[PET-OMat-S+D3(BJ) (machine-learned potential)] β-BeO, +1.2% (001) biaxial strain: volume = 7.3 Å³ per atom; vs measured: unstrained BeO (P42/mnm): volume 6.97 Å³/atom (diffraction)
[MACE-MPA-0 (machine-learned potential)] cubic SrAg [Pm-3m]: volume = 31.0 Å³ per atom; vs measured: SrAg (Pnma): volume 31.64 Å³/atom (diffraction)
[HSE06 hybrid DFT] MgCu2SiTe3Se [Cm]: volume = 26.5 Å³ per atom
[PBEsol+D4] monoclinic NS [P21/c], under 6 GPa: volume = 12.7 Å³ per atom
[r2SCAN meta-GGA] SnO2 [Pbca]: volume = 12.6 Å³ per atom; vs measured: SnO2 (P42/mnm): volume 11.91 Å³/atom (diffraction)
[GGA-PBEsol] tetragonal CoPd7 [I4/mmm]: volume = 14.2 Å³ per atom
[rVV10] monoclinic ordered Sn0.25Ge0.75S0.5Se1.5 [Pm]: volume = 23.6 Å³ per atom
[MACE-MPA-0 (machine-learned potential)] tetragonal TiPd4 [I4/m]: volume = 15.3 Å³ per atom
[PET-OMat-S (machine-learned potential)] orthorhombic Ti2Zn2Sn [Cmmm]: volume = 17.0 Å³ per atom
[DFT-LDA] InGa3P2As2 [P-4m2]: volume = 22.3 Å³ per atom
[r2SCAN meta-GGA] monoclinic ZnIn2S2Se2 [C2]: volume = 25.9 Å³ per atom
[SevenNet-l3i5 (machine-learned potential)] β-Ga2O3: volume = 11.0 Å³ per atom; vs measured: volume 10.44 Å³/atom (273 K, diffraction)
[r2SCAN+rVV10] monoclinic YInI4 [C2/m]: volume = 42.6 Å³ per atom
[r2SCAN meta-GGA] Mo3Ge2Si4 [C222]: volume = 13.9 Å³ per atom
[HSE06 hybrid DFT] trigonal Fe7Al2 [P-3m1], under 9 GPa: volume = 11.9 Å³ per atom
[r2SCAN+SOC] trigonal CMo2 [P-3m1]: volume = 12.5 Å³ per atom